B1 Br2 K1 Mg1 O3 Zn1 (space group #146) by DFT-PBEsol (remark: without LO-TO splitting) => highest zone-center phonon frequency 1254 cm-1
Ru2 V1 (space group #71), (100)-plane biaxial strain: +0.8% by DFT-PBEsol (remark: without LO-TO splitting) => highest zone-center phonon frequency 232 cm-1
Cd1 Hg1 Se4 Zn2 (space group #156), at 6 GPa by Stillinger-Weber (force field) (remark: without LO-TO splitting) => highest zone-center phonon frequency 348 cm-1
Cd1 Sn2 Y1 (space group #123) by DFT-HSE06 (remark: without LO-TO splitting) => highest zone-center phonon frequency 172 cm-1
BSF (space group Amm2) by r²SCAN+D3(BJ) (remark: without LO-TO splitting) => highest zone-center phonon frequency 1358 cm-1
Sn4 Te5 Zn1 (space group #79) by DFT-PBEsol (remark: without LO-TO splitting) => highest zone-center phonon frequency 130 cm-1
beta-W, -0.5% axial strain in the [110] direction by DFT-r2SCAN (remark: without LO-TO splitting) => highest zone-center phonon frequency 251 cm-1
Al6 Cu1 Rh1 (space group #225) by PET-OMAD-S (machine-learned potential) (remark: without LO-TO splitting) => highest zone-center phonon frequency 403 cm-1
Fe4 Ir1 (space group #87) by DFT-PBEsol (remark: without LO-TO splitting) => highest zone-center phonon frequency 298 cm-1
ε-TiO by DFT-r2SCAN (remark: without LO-TO splitting) => highest zone-center phonon frequency 590 cm-1
Bi1 Br3 Cl3 Li2 Rb1 (space group #1) by DFT-r2SCAN (remark: without LO-TO splitting) => highest zone-center phonon frequency 278 cm-1
Ba1 Cd2 Sb1 (space group #99) by PET-OMat-S (machine-learned potential) (remark: without LO-TO splitting) => highest zone-center phonon frequency 112 cm-1
O6 Pb1 Sr1 Te1 (space group #149) by DFT-r2SCAN (remark: without LO-TO splitting) => highest zone-center phonon frequency 674 cm-1
LuSb2O4Cl (space group P4/mmm), +1.6% biaxial strain in the (100) plane by DFT-PBEsol (remark: without LO-TO splitting) => highest zone-center phonon frequency 553 cm-1
Au1 Hf1 Mn1 Rh1 (space group #216), at the lattice parameters of HfMnRuRh by DFT-r2SCAN (remark: without LO-TO splitting) => highest zone-center phonon frequency 217 cm-1
Ag1 K1 Te1 (space group #187) by vdW-DF3-opt2 (remark: without LO-TO splitting) => highest zone-center phonon frequency 145 cm-1
Ru2RhPt (space group P2/m) by DFT-PBEsol (remark: without LO-TO splitting) => highest zone-center phonon frequency 231 cm-1
C2 Mg1 O6 Rb2 (space group #166) by DFT-PBEsol (remark: without LO-TO splitting) => highest zone-center phonon frequency 1418 cm-1
Be1 Se1 (space group #136) by DFT-r2SCAN (remark: without LO-TO splitting) => highest zone-center phonon frequency 566 cm-1; vs expt.: Be1 Se1 (F-43m): highest zone-centre phonon = 501 cm⁻¹ (film, Raman scattering)
Ag2 Ba2 F2 Se1 Te1 (space group #99), (100)-plane biaxial strain: -1.5% by DFT-HSE06 (remark: without LO-TO splitting) => highest zone-center phonon frequency 255 cm-1
Cs1 H2 P1 (space group #44) by DFT-r2SCAN (remark: without LO-TO splitting) => highest zone-center phonon frequency 2337 cm-1
Cd3 Hg1 Te6 Zn2 (space group #156), at 1 GPa by DFT-PBEsol (remark: without LO-TO splitting) => highest zone-center phonon frequency 192 cm-1
N2 O8 Sn1 Sr1 (space group #12) by DFT-r2SCAN (remark: without LO-TO splitting) => highest zone-center phonon frequency 1095 cm-1
ordered Ge$_{0.4}$Si$_{0.6}$ (space group #166) by DFT-PBEsol (remark: without LO-TO splitting) => highest zone-center phonon frequency 488 cm-1
Ge3 Si2 Zr1 (space group #156) by DFT-r2SCAN (remark: without LO-TO splitting) => highest zone-center phonon frequency 386 cm-1
As2 In4 N1 P1 (space group #160), -1% axial strain in the [1-100] direction by DFT-PBEsol (remark: without LO-TO splitting) => highest zone-center phonon frequency 494 cm-1
GaBr2I (space group P-1), at 8 GPa by PET-MAD-S 1.6+D3(BJ) (machine-learned potential) (remark: without LO-TO splitting) => highest zone-center phonon frequency 333 cm-1
H2 I2 O1 S1 Sn2 (space group #8) by r²SCAN+rVV10 (remark: without LO-TO splitting) => highest zone-center phonon frequency 3661 cm-1
Co1 Fe1 Ge2 Sc1 (space group #119), (001)-plane biaxial strain: -2.25% by DFT-HSE06 (remark: without LO-TO splitting) => highest zone-center phonon frequency 378 cm-1
Au2 Mo1 (space group #15) by DFT-PBEsol (remark: without LO-TO splitting) => highest zone-center phonon frequency 188 cm-1
Ba2Ni2In (space group R-3m), at 4 GPa by DFT-r2SCAN (remark: without LO-TO splitting) => highest zone-center phonon frequency 246 cm-1
La1 Mg6 Sc1 (space group #123) by DFT-PBEsol (remark: without LO-TO splitting) => highest zone-center phonon frequency 253 cm-1